DFT results

| compound | functional | volume [Å³/atom] | measured |
|---|---|---|---|
| high-temperature Ge₃Ru₂ | PBEsol | 15.1 | volume 14.76 Å³/atom (diffraction) |